DFT results

## wurtzite aluminum arsenide(11-20) slab (P6_3mc), film thickness 12.0 Å
DFT (r2SCAN) results
calculated VBM–CBM gap: 1.92 eV
measured: bulk AlAs (F-43m): band gap = 2.16 eV

## Ge2STe(010) slab (Cm), film thickness 6.0 Å
revPBE results
calculated VBM–CBM gap: 0.88 eV

## MnFeCo (I4mm), (100) surface, 4.2 Å film
DFT (r2SCAN) results
calculated VBM–CBM gap: 0.00 eV

## bismuth antimonide (BiSb) (R3m), (11-20) facet, film thickness 8.9 Å
HSEsol results
calculated VBM–CBM gap: 0.31 eV

## Pt2Ni3Cu (P2/m)
DFT-PBE results
calculated VBM–CBM gap: 0.00 eV

## dhcp K (P63/mmc), (10-10) surface, 8.2 Å film
DFT-PBE results
calculated VBM–CBM gap: 0.00 eV
measured: bulk K (Im-3m): band gap = 0 eV (a metal, no gap)

## indium gallium aluminum phosphide (In2GaAlP4) (P3m1)
HSE06@PBE results
calculated VBM–CBM gap: 1.39 eV
measured: Al0.25Ga0.25In0.5P (alloy, F-43m): band gap = 2.25 eV (disordered alloy, at direct-indirect crossover composition)

## Li2TiO3 (C2/c), (010) surface, 8.6 Å film
revPBE results
calculated VBM–CBM gap: 2.17 eV

## Pb5Se3Te2(100) slab (C2/m), film thickness 12.9 Å
PW91 results
calculated VBM–CBM gap: 0.64 eV

## lead zinc oxide (PbZnO2) (P3_121)
PBE0@PBE results
calculated VBM–CBM gap: 3.60 eV

## scandium aluminum nitride (ScAlN2) (P3m1), (11-20) facet, film thickness 5.0 Å
DFT (LDA) results
calculated VBM–CBM gap: 1.69 eV

## high quartz (silicon dioxide)
PBEsol+D3(BJ) results
calculated VBM–CBM gap: 5.55 eV
measured: SiO2 (phase not stated): band gap = 9.0 eV (300 K)

## intermetallic NbWMo(100) slab (Fmm2), film thickness 6.4 Å
DFT-PBE results
calculated VBM–CBM gap: 0.00 eV

## CoFe (Imma)
DFT-PBE results
calculated VBM–CBM gap: 0.00 eV
measured: CoFe (phase not stated): band gap = 0 eV (metallic, no gap)

## 4H-silicon carbide(10-10) slab, 10.7 Å film with H-terminated surfaces
PBE0@PBE results
calculated VBM–CBM gap: 4.22 eV
measured: bulk SiC (4H, P63mc): band gap = 3.26 eV (indirect)

## MgZn2S3, (010) film, about 12 Å thick ({110} on the underlying cubic axes), with Te for the outermost S
PBE0@PBE results
calculated VBM–CBM gap: 2.78 eV

## perovskite NaSbO3 (Pnma), (100) surface, 11.0 Å film
DFT-PBEsol results
calculated VBM–CBM gap: 0.90 eV
measured: bulk NaSbO3 (ilmenite, R-3): band gap = 3.6 eV

## SnSiGe2 (Cm)
optB86b-vdW results
calculated VBM–CBM gap: 0.00 eV

## beta-Cu2HgI4 (I-42m), (101) surface, 5.6 Å film
DFT-PBE results
calculated VBM–CBM gap: 1.27 eV
measured: Cu2HgI4 (I-42m): band gap = 1.96 eV (film, optical measurement)

## CuAu-ordered GaAlN2
HSE06@PBE results
calculated VBM–CBM gap: 3.95 eV

## bismuth tantalum selenide (BiTaSe4) (P2/m), 2D sheet, 1-layer
PBE+D3(BJ) results
calculated VBM–CBM gap: 0.00 eV

## indium aluminum arsenide (InAlAs2) (P-3m1)
DFT-PBEsol results
calculated VBM–CBM gap: 0.00 eV

## claudetite (arsenic(III) oxide), 2D sheet, 1-layer
PBE+D3(BJ) results
calculated VBM–CBM gap: 4.26 eV
measured: bulk As2O3 (monoclinic, P21/c): band gap = 4.0 eV

## epsilon-dititanium nitride(100) slab, film thickness 9.9 Å
DFT-PBE results
calculated VBM–CBM gap: 0.00 eV

## SnGeO4(100) slab (Pmn2_1), film thickness 7.7 Å
HSE06@PBE results
calculated VBM–CBM gap: 1.92 eV

## 3R-indium monoselenide, 2D sheet, 3-layer
HSE06@PBE results
calculated VBM–CBM gap: 1.31 eV
measured: InSe (R3m): optical gap = 2.84 eV (nanostructure, 1 layer, 300 K, Photoluminescence)

## BiSbS3 (R3m)
HSE06@PBE results
calculated VBM–CBM gap: 0.81 eV

## intermetallic Rh2CoNiTi4 (P4/mmm)
DFT (LDA) results
calculated VBM–CBM gap: 0.00 eV

## titanium tin sulfide (TiSnS4) (Imma), (110) facet, film thickness 10.2 Å
DFT-PBE results
calculated VBM–CBM gap: 0.86 eV

## gallium aluminum sulfide (GaAlS3) (Cm)
DFT-PBEsol results
calculated VBM–CBM gap: 1.30 eV

## AgCuAl, (100) film, about 8 Å thick, with Pt for the outermost Ag
DFT (LDA) results
calculated VBM–CBM gap: 0.00 eV

## In2GaP3 (P3m1)
HSE06@PBE results
calculated VBM–CBM gap: 1.32 eV